Calculated properties

crystal & space group & system & theory & calculated smallest direct gap [eV] & expt. \\
\hline
tetragonal Sr2SnTiO6 & P4mm & - & r²SCAN & 3.550 & - \\
hexagonal GaN & - & under biaxial strain of +2% in the (0001) plane & HSE06@PBE & 2.636 & unstrained GaN (wurtzite, P63mc): band gap 3.3 eV \\
MgCdCl4 & P2/m & - & HSE06@PBE & 5.164 & - \\
monoclinic W3MoS4Se4 & Pm & - & HSE06@PBE & 1.664 & - \\
InGaN2 & P3m1 & - & PBE & 0.206 & In0.5Ga0.5N (alloy, wurtzite, P63mc): band gap 1.75 eV (film, 295 K, optical absorption) \\
tetragonal RbInZr2O6 & I-42m & under 4 GPa pressure & PBE & 1.783 & - \\
trigonal Li2SrSiO4 & P3121 & strained +3.38% in shear between [11-20] and [1-100] & HSE06@PBE & 6.715 & - \\
tetragonal BaSe3 & P-421m & -3% axial strain in the [100] direction & LDA & 0.791 & unstrained BaSe3 (P-421m): smallest direct gap 1.7 eV (powder, optical absorption edge) \\